As measured, unstrained TiRu (Pm-3m) has a volume of 14.47 Å³/atom (diffraction). When B2 TiRu (Pm-3m) (+2% uniaxial strain along [001]) is calculated with DFT (LDA), the volume is 14 Å³ per atom.

When Sb2Sr2CdFe2O8 (No. 139) is calculated with optB86b-vdW+U (remark: doubtful: the average over energy may be far from the value at the Fermi level itself, and can even change the other way), the density of states within about 0.4 eV of the Fermi level is 0.099 states/eV per atom and the spin polarisation near the Fermi level is 26.10 %.

When TaSiC2 (No. 160) is calculated with PET-OMat-S (machine-learned potential), the formation energy is 0.1 eV per atom.

When K2CaC2O6 (No. 166) is calculated with PBE+D3 (remark: doubtful), the hole mass (harmonic mean over directions) is 2.325 m_e.

When Sr2SnZrO6 (No. 225) is calculated with WC, the hole mass (harmonic mean over directions) is 1.221 m_e.

When Sr3Ni3SbAs2 (No. 109) is calculated with DFT-PBE, the formation energy is -0.7 eV per atom.

In experiments on HfPdSn (F-43m), the volume is 20.83 Å³/atom (diffraction). When half-Heusler HfPdSn (No. 216) is calculated with DFT-r2SCAN, the volume is 21 Å³ per atom.

When a sheet of TlI (+3% biaxial strain in its plane) is calculated with DFT-PBE, the ionization potential is 5.5 eV.